DFT results

- (010) Sn3SiGe2C6 surface [Cm], 15.3-Å-thick slab: HSE06@PBE calculated min. direct gap 1.365 eV
- RbZrFeAs2 [I-4m2]: MACE-MPA-0 (machine-learned potential) (remark: doubtful: it relaxed to a cell whose proportions differ from the given one's by over 8%) volume 26.4 A^3/atom
- ordered BaGe0.5Si0.5 [Amm2], neutral point defect Ge_Si, pure-element reservoirs, 28-atom supercell: PET-MAD-S 1.6 (machine-learned potential) defect formation energy -0.41 eV
- CoAl6 [Immm]: DFT-PBE (remark: without LO-TO splitting) highest phonon wavenumber at q = 0 (without LO–TO splitting) 415 cm⁻¹
- TiP-type HfP [P63/mmc], (11-20) surface, 3.6 Å film: PET-OMat-S (machine-learned potential) surface energy 1.26 J/m2
- RuNiAl2, film with its surfaces parallel to the (110) planes, around 10 angstroms thick, outermost aluminum swapped out for silicon: DFT (r2SCAN) electron work function 4.92 eV
- (110) zinc blende CdTe surface, 7.0-Å-thick slab: DFT-PBE ionization potential 5.29 eV; vs experiment: ionisation energy 5.78 eV ((110) face)
- WVSe2S2, nanosheet: PW91 (remark: doubtful: it includes the strain energy of another functional's geometry) ΔHf -0.73 eV per atom
- NbWSSe3 [P3m1], point defect As_Se (site 3 of 6), 16.7% As substitution: rev-vdW-DF2 electronic DOS in a window of about ±0.4 eV centered on the Fermi energy 0.611 states/eV per atom
- ordered HgAl1.5In0.5Se4 [C2]: DFT-PBEsol volume 26.0 A^3/atom
- Al2BN3, nanosheet: revPBE+D3(BJ) ionization potential 5.20 eV
- RuNiSi2 [Pmn21]: MACE-MPA-0 (machine-learned potential) Voigt–Reuss–Hill shear modulus 98.24 GPa, Young's modulus E in the Hill approximation 251.5 GPa, polycrystalline Poisson's ratio ν (Hill average) 0.280, aggregate compressional wave velocity VP 6.843 km s⁻¹, transverse elastic wave velocity in the polycrystal 3.783 km s⁻¹, Debye temperature from elastic constants 532.9 K
- ScInO3 [R3c]: MACE-MPA-0 (machine-learned potential) transverse elastic wave velocity in the polycrystal 3.614 km s⁻¹, Debye temperature from elastic constants 516.6 K
- La4N3F3 [P2/m]: DFT-PBE (remark: doubtful: it includes the strain energy of another functional's geometry) ΔHf -2.71 eV per atom
- TaW6 [C2/m]: PET-MAD-S 1.6 (machine-learned potential) ΔHf -0.04 eV per atom
- ZrSnS4 [P2/m], nanosheet, 1 monolayer: optB88-vdW energy of cleavage 0.41 J/m2
- PdNiGeSi [Pmm2], (110) surface, 4.7 Å film: DFT (r2SCAN) (remark: doubtful: it includes the strain energy of another functional's geometry) surface energy 0.79 J/m2
- (11-20) Ga2AlAs3 surface [P3m1], 8.0-Å-thick slab: r2SCAN+D3(BJ) CBM depth below vacuum 4.05 eV
- ordered In0.25Ga0.75Te0.5Se0.5 [P3m1]: PBE+D3(BJ) cell parameter a 3.995 Å, c-axis lattice parameter 16.30 Å
- (100) ordered Sn0.5Ge0.25Si0.25O2 surface [Cmm2], 9.6-Å-thick slab: DFT-PBEsol surface energy 1.14 J/m2
- Ca2CrWO8 [I-4m2]: DFT-PBE static εr 9.3
- (0001) hexagonal Fe3Ge surface, 8.3-Å-thick slab: DFT-PBEsol electronic DOS in a window of about ±0.2 eV centered on the Fermi energy 0.800 states/eV per atom, electron spin polarization in an energy window around EF -22.16 %, largest local magnetic moment (spin contribution) 2.230 μ_B
- ordered Sn0.25Ge0.75O2 [Immm]: DFT-PBEsol mixing enthalpy with respect to P42/mnm SnO2 and P42/mnm GeO2 35.69 meV atom⁻¹
- Li3AlGa2S3Se3 [Cm]: DFT (LDA) (remark: doubtful: it includes the strain energy of another functional's geometry) ΔHf -0.99 eV per atom